Simulation summary

Task: estimate the r2SCAN result for Mo3GaC2 (No. 194) (on the lattice of V3GaC2).
Answer: N(E) within ~0.4 eV of E_F 0.610 states/eV per atom

Q: What does PBEsol give for HfMo2PtS8 (No. 12)?
A: The N(E) within ~0.4 eV of E_F is 0.504 states/eV per atom, the VRH shear modulus G is 27.11 GPa, the isotropic Young's modulus in the Voigt–Reuss–Hill (VRH) scheme is 68.56 GPa, the Poisson's ratio from the Hill-averaged bulk and shear moduli is 0.265, the polycrystalline longitudinal sound velocity is 3.781 km/s and the transverse acoustic velocity v_T in polycrystalline form is 2.140 km/s.

Q: What does LDA (VWN) give for Fe3Co2 (Fmmm)?
A: The N(E) within ~0.4 eV of E_F is 1.067 states/eV per atom, the spin polarization P close to the Fermi level is -35.68 % and the highest spin magnetic moment among all atomic sites is 2.495 μ_B.

Task: estimate the r2SCAN result for awaruite (Ni3Fe).
Answer: N(E) within ~0.4 eV of E_F 0.610 states/eV per atom, spin polarization P close to the Fermi level -57.17 % and highest spin magnetic moment among all atomic sites 3.210 μ_B
In the lab, it shows an ordered moment of 2.97 μB (Cu3Au type (L1_2), for Fe, 298 K, neutron diffraction and magnetization).

Q: What does r2SCAN give for Hf4RhAg (No. 123)?
A: The N(E) within ~0.4 eV of E_F is 0.554 states/eV per atom and the maximum zone-centre vibrational frequency of the computational cell is 177.2 cm⁻¹.

Q: What does r2SCAN+rVV10 give for YCo2Ni2Sn (No. 65)?
A: The N(E) within ~0.4 eV of E_F is 0.776 states/eV per atom, the spin polarization P close to the Fermi level is -32.27 %, the highest spin magnetic moment among all atomic sites is 1.806 μ_B and the enthalpy of mixing ΔH_mix from the Cmmm end members YNi4Sn and YCo4Sn is 61.62 meV/atom.

Q: What does r2SCAN give for Pd3Pt3Ag2 (No. 10)?
A: The N(E) within ~0.4 eV of E_F is 1.116 states/eV per atom, the maximum zone-centre vibrational frequency of the computational cell is 215.1 cm⁻¹ and the enthalpy of mixing ΔH_mix from the R-3m end members Pt3Ag and Pd3Ag is -18.21 meV/atom.

Q: What does HSE06 give for RuSi (Pnma)?
A: The N(E) within ~0.4 eV of E_F is 0.445 states/eV per atom.

Task: estimate the r2SCAN result for TaMoNb4W6 (No. 139).
Answer: N(E) within ~0.4 eV of E_F 0.569 states/eV per atom, maximum zone-centre vibrational frequency of the computational cell 256.4 cm⁻¹ and enthalpy of mixing ΔH_mix from the P4/mmm end members TaNb2W3 and MoNb2W3 -0.426 meV/atom

Q: What does PBEsol give for La2Mn4AlGa3C2 (No. 107)?
A: The N(E) within ~0.4 eV of E_F is 0.602 states/eV per atom, the spin polarization P close to the Fermi level is -22.42 %, the VRH shear modulus G is 104.1 GPa, the isotropic Young's modulus in the Voigt–Reuss–Hill (VRH) scheme is 252.0 GPa, the maximum zone-centre vibrational frequency of the computational cell is 633.5 cm⁻¹ and the highest spin magnetic moment among all atomic sites is 0.842 μ_B.

Q: What does HSE06 give for Ti6Nb3NiPd2 (No. 65) (+3.38% shear strain between [100] and [001])?
A: The N(E) within ~0.4 eV of E_F is 0.744 states/eV per atom, the strain energy is 3.790 meV/atom and the shear stress is 2.213 GPa.

Task: estimate the PBEsol result for HfPtNiZn (Imm2).
Answer: N(E) within ~0.4 eV of E_F 0.589 states/eV per atom

Task: estimate the vdW-DF-cx result for RhCu2In (No. 65).
Answer: N(E) within ~0.4 eV of E_F 0.292 states/eV per atom

Q: What does HSE06 give for YMg3Pt4Sb4 (P-43m) (remark: doubtful)?
A: The N(E) within ~0.4 eV of E_F is 0.323 states/eV per atom.

Task: estimate the rVV10 result for In2Sb (P63/mmc).
Answer: N(E) within ~0.4 eV of E_F 0.433 states/eV per atom

Q: What does SCAN give for ordered PbGe0.5Si4.5 (No. 156)?
A: The N(E) within ~0.4 eV of E_F is 0.180 states/eV per atom.

Q: What does HSE06 give for Sc2Sb (P4/nmm)?
A: The N(E) within ~0.4 eV of E_F is 0.648 states/eV per atom.

Q: What does SOGGA give for CaMo2O5 (No. 11)?
A: The N(E) within ~0.4 eV of E_F is 0.440 states/eV per atom.

Task: estimate the r2SCAN+rVV10 result for WMo2Ru2 (No. 42).
Answer: N(E) within ~0.4 eV of E_F 0.872 states/eV per atom

Task: estimate the PBEsol result for germanium(IV) selenide (GeSe2) (No. 60).
Answer: N(E) within ~0.4 eV of E_F 0.166 states/eV per atom and maximum zone-centre vibrational frequency of the computational cell 234.0 cm⁻¹

Q: What does r2SCAN give for In2CuGa3O6 (No. 12)?
A: The N(E) within ~0.4 eV of E_F is 0.205 states/eV per atom, the maximum zone-centre vibrational frequency of the computational cell is 646.8 cm⁻¹ and the enthalpy of mixing ΔH_mix from the R-3m end members CuGaO2 and InGaO2 is 86.96 meV/atom.

Q: What does HSE06 give for Rh2NiAl3 (No. 123)?
A: The N(E) within ~0.4 eV of E_F is 0.260 states/eV per atom.

Q: What does PBEsol give for ordered PtSi1.5Ge0.5 (No. 6)?
A: The N(E) within ~0.4 eV of E_F is 0.335 states/eV per atom, the VRH shear modulus G is 67.23 GPa, the isotropic Young's modulus in the Voigt–Reuss–Hill (VRH) scheme is 176.4 GPa, the maximum zone-centre vibrational frequency of the computational cell is 425.7 cm⁻¹, the enthalpy of mixing ΔH_mix from the Pnnm end members PtGe2 and PtSi2 is 0.866 meV/atom and the Poisson's ratio from the Hill-averaged bulk and shear moduli is 0.312.

Task: estimate the AM05 result for Sc2Ag3 (No. 139).
Answer: N(E) within ~0.4 eV of E_F 0.733 states/eV per atom

Q: What does HSEsol give for Sc2HfCo3 (P4/mmm)?
A: The N(E) within ~0.4 eV of E_F is 0.336 states/eV per atom, the spin polarization P close to the Fermi level is 25.31 % and the highest spin magnetic moment among all atomic sites is 1.412 μ_B.

Task: estimate the PBEsol result for VMn2Ga (No. 123) (remark: doubtful).
Answer: N(E) within ~0.4 eV of E_F 0.622 states/eV per atom, spin polarization P close to the Fermi level -58.22 %, maximum zone-centre vibrational frequency of the computational cell 341.3 cm⁻¹ and highest spin magnetic moment among all atomic sites 1.452 μ_B
Experiment gives VMn2Ga (Fm-3m) an ordered moment of 1.28 μB (for Mn, with roughly 8% anti-site disorder, at 6 K, by neutron diffraction).

Task: estimate the r2SCAN result for Sc2HfC2 (No. 71).
Answer: N(E) within ~0.4 eV of E_F 0.342 states/eV per atom

Task: estimate the rev-vdW-DF2 result for Mg2Pd3Sn (C2/m).
Answer: N(E) within ~0.4 eV of E_F 0.357 states/eV per atom

Q: What does AM05 give for VAg4 (No. 69) (remark: doubtful: a missing or small moment may come from starting with too little spin, or none)?
A: The N(E) within ~0.4 eV of E_F is 0.755 states/eV per atom.

Q: What does r2SCAN give for Sr2Ni2SiGe5 (No. 38)?
A: The N(E) within ~0.4 eV of E_F is 0.329 states/eV per atom, the maximum zone-centre vibrational frequency of the computational cell is 307.3 cm⁻¹ and the enthalpy of mixing ΔH_mix from the I4mm end members SrNiSi3 and SrNiGe3 is 7.397 meV/atom.

Q: What does r2SCAN-L give for AlGa2B6 (No. 166)?
A: The N(E) within ~0.4 eV of E_F is 0.144 states/eV per atom and the enthalpy of mixing ΔH_mix from the P6/mmm end members AlB2 and GaB2 is 17.31 meV/atom.

Task: estimate the SCAN result for Ba3NbSn2O9 (P-3m1).
Answer: N(E) within ~0.4 eV of E_F 0.244 states/eV per atom